Simulation summary

compound	symmetry	case	functional	remark	result	measured
LaRu2GeSi	I4mm	-	r²SCAN	-	ρ(300 K) 18.1 micro-ohm cm	-
ThNi2H2	P6/mmm	-	r²SCAN	-	ρ(300 K) 17.8 micro-ohm cm	-
cubic F6MgZr	-	-	r²SCAN	without LO-TO splitting	highest-frequency Γ mode without LO–TO splitting 657 cm⁻¹	-
O4RhTa	#113	-	r²SCAN+rVV10	without LO-TO splitting	highest-frequency Γ mode without LO–TO splitting 851 cm⁻¹	-
LiO4VZn	#7	-	r²SCAN	-	magnetization M 0.00 μB per atom	-
Cl3GeNa	#161	-	r²SCAN+rVV10	-	ΔHf -1.41 eV per atom	-
B2 HgMg	-	-	r²SCAN+rVV10	-	hyperbolic bandwidth 0.00 eV; metric chroma (C*) 9; lightness L* 97; red–green coordinate a* -4; yellowness (b*) 8; lowest plasma energy ħω_p over all polarisations 9.78 eV	-
Se2TaTl	#194	-	PBEsol	-	magnetization M 0.00 μB per atom	-
GeLi2O4Zn	#7	-	r²SCAN	-	calculated smallest direct gap 3.85 eV	-
NdO4Pt2	#131	-	r²SCAN+rVV10	-	spin polarization of the current (negative for minority spin) 0.0 %; root-mean-square Fermi speed ⟨v_F²⟩^(1/2) 4.05 10⁵ m/s; smallest principal value of the plasma frequency tensor 0.89 eV; ρ × λ 27.0 10⁻¹⁶ Ω m²; ρ × λ (best axis) 20.0 10⁻¹⁶ Ω m²; ρ0λ along the worst transport axis 89.0 10⁻¹⁶ Ω m²	-
CuPdZn2	#225	-	PBE	-	mass density 9.02 g/cm^3; decomposition energy ΔEd (compound minus competing phases) 23 meV per atom; cohesive energy Ec 2.67 eV per atom; electronic DOS g(EF) 0.32 per eV per atom	-
Cl2Cs3Te2	#139	-	r²SCAN+rVV10	-	mass density 4.49 g/cm^3; decomposition energy ΔEd (compound minus competing phases) 47 meV per atom; cohesive energy Ec 3.05 eV per atom; electronic DOS g(EF) 0.09 per eV per atom	-
Be2BrF3	#40	-	r²SCAN	-	magnetization M 0.00 μB per atom	-
B2CaO6Ti	#148	-	r²SCAN	-	highest zone-centre vibrational wavenumber excluding the longitudinal-optical (LO) shift 1226 cm⁻¹; Raman shift of the strongest line from 700 to 1400 cm⁻¹ 1226 cm⁻¹; Raman efficiency of the most intense line between 700 and 1400 cm⁻¹ 196.6 10⁻⁹ per cm and steradian; total Raman efficiency S_tot in the 700–1400 cm⁻¹ window without LO lines 230.7 10⁻⁹ per cm and steradian; fraction of the full spectrum's integrated Raman intensity due to the strongest line from 700 to 1400 cm⁻¹ 31 %	-
F6Rb3Y	#146	-	r²SCAN	-	magnetization M 0.00 μB per atom	-
H3LaRh	#221	-	PBEsol	-	ωln 19.8 meV; London penetration depth λL in the clean limit 42 nm; ξ0 (clean limit) 292 nm; spread of SC gap Δ(k) over the FS 21 %; product λ⟨ω²⟩ of EPC constant and mean square phonon frequency 1748 meV²	-
AlHfF7	P21	temperature: 300	Boltzmann equation in PET-MAD, on a structure that the potential relaxed and DFT didn't	-	κC/(κP + κC) at 300 K (phonon BTE, ML potential) 10 %; τ_4ph⁻¹/τ_tot⁻¹ for heat-carrying phonons at T = 300 K (machine-learned potential, Boltzmann equation) 7 %; MFP below which phonons contribute 50% of κ_lat at 300 K (ML potential, BTE) 18.4 nm	-
Ba2TlBi	Cmcm	no spin	r²SCAN	-	mean atomic volume 46.6 Å^3/atom	-
ZnSiAsP	I212121	-	HSE06	-	calculated bandgap 1.79 eV	-
Sn4Sr	#63	-	r²SCAN	-	ΔHf -0.29 eV per atom	-
O2SrTl2	#166	-	HSE06	-	calculated smallest direct gap 2.63 eV	-
BiO6RbTi2	#6	-	LDA	-	mean atomic volume 12.1 Å^3/atom	-
AgNbO3	#26	-	r²SCAN, of the electrons alone, at long wavelengths	-	real part of the refractive index 2.455; birefringence magnitude 0.180	-
Te3Tl2	#15	gap: own, wavelength: 589, thickness: 500	r²SCAN+rVV10 with independent particles and r²SCAN+rVV10's gap, where absorption reaches 1 per μm	by direct transitions alone, 0.22 eV above the indirect gap	E(α = 1 μm⁻¹) 0.92 eV	-
PbSbTi6	#200	-	r²SCAN	-	max. atomic moment 0.70 μ_B; Js 0.47 T; modulus of the electron spin polarization P(EF) 39 %; energy gain of the FM state over the most stable alternative spin configuration 14 meV per magnetic atom	-
12R-I2Pb	-	-	rev-vdW-DF2	-	mean atomic volume 42.6 Å^3/atom	volume = 41.84 Å³/atom (diffraction)
BaRa	#221	-	isotropic Eliashberg theory in PBEsol	-	superconducting transition temperature from isotropic Eliashberg theory 0.0 K	-
molybdite (MoO3)	-	-	r²SCAN+D4	-	ΔHf -2.07 eV per atom	formation enthalpy = -745.2 kJ/mol (molybdite, 298 K)
Zr3Te	I-4	-	r²SCAN	-	magnetization M 0.00 μB per atom	-
Nb3Si2	#127	-	r²SCAN	-	hyperbolic bandwidth 0.00 eV; metric chroma (C*) 5; lightness L* 77; red–green coordinate a* 2; yellowness (b*) 4; lowest plasma energy ħω_p over all polarisations 3.04 eV	-
Cs2F2H2Sr	#139	-	r²SCAN+rVV10	-	ΔHf -1.94 eV per atom	-
LiReN2	P63/mmc	temperature: 300	Boltzmann equation in PET-MAD, on a structure that the potential relaxed and DFT didn't	-	κC/(κP + κC) at 300 K (phonon BTE, ML potential) 0.0 %; τ_4ph⁻¹/τ_tot⁻¹ for heat-carrying phonons at T = 300 K (machine-learned potential, Boltzmann equation) 10 %; MFP below which phonons contribute 50% of κ_lat at 300 K (ML potential, BTE) 42.9 nm	-